{"formula": "Ag3NbO4", "sg": "#15", "xc": "PBEsol", "mean distance from Nb to its 4 nearest neighbours [Å]": 1.864}
{"formula": "ditantalum pentoxide", "sg": "#59", "case": "(0 1 0) surface plane, 13.0 Å thick", "xc": "HSE06@PBE", "ionization potential [eV]": 6.81}
{"formula": "molybdic anhydride-II", "case": "point defect Nb_{Mo}, 1 in every 8 substituted", "xc": "rev-vdW-DF2", "computed widest gap near the Fermi level [eV]": 1.615, "computed gap between filled and empty levels [eV]": 0.000, "observed": "undoped MoO3 (Pnma): band gap 2.8 eV (powder, diffuse reflectance)"}
{"formula": "SiSn", "sg": "#51", "case": "(0 0 1) surface plane, 18.3 Å slab, dangling bonds saturated with H", "xc": "PBE", "electron affinity [eV]": 4.22}
{"formula": "strontium sulphite", "sg": "#11", "case": "(0 1 0) surface plane, 15.7 Å thick", "xc": "vdW-DF2", "computed smallest direct gap [eV]": 3.867}
{"formula": "InAlCTe", "sg": "#160", "xc": "PBEsol", "density of states within about 0.2 eV of the Fermi level [states/eV per atom]": 0.269, "mean Fermi velocity [10⁵ m/s]": 7.435}
{"formula": "Ni2CuZn", "sg": "Fm-3m", "xc": "PBEsol", "volume [Å³ per atom]": 11.1}
{"formula": "Al2S3", "sg": "R-3c", "case": "(10-10) surface, 7.0 Å film", "xc": "r²SCAN", "ionization potential [eV]": 6.27}
{"formula": "SiGe5N8", "sg": "#6", "case": "neutral point defect V_{N} (site 4 of 8), supercell size: 28 atoms, reference: pure elements", "xc": "r²SCAN", "remark": "doubtful: it includes the strain energy of another functional's geometry", "defect formation energy [eV]": 3.02}
{"formula": "lithium borocarbide", "sg": "#194", "case": "(11-20) surface plane, 5.5 Å thick", "xc": "PBEsol", "electron affinity [eV]": 3.38}
{"formula": "corundum-type divanadium trioxide", "case": "(0001) surface plane, 7.2 Å thick", "xc": "WC", "net moment [μB per atom]": 0.67}
{"formula": "beta-molybdenum monoboride", "sg": "#63", "case": "(0 0 1) surface plane, 10.7 Å thick", "xc": "LDA", "density of states within about 0.2 eV of the Fermi level [states/eV per atom]": 0.600}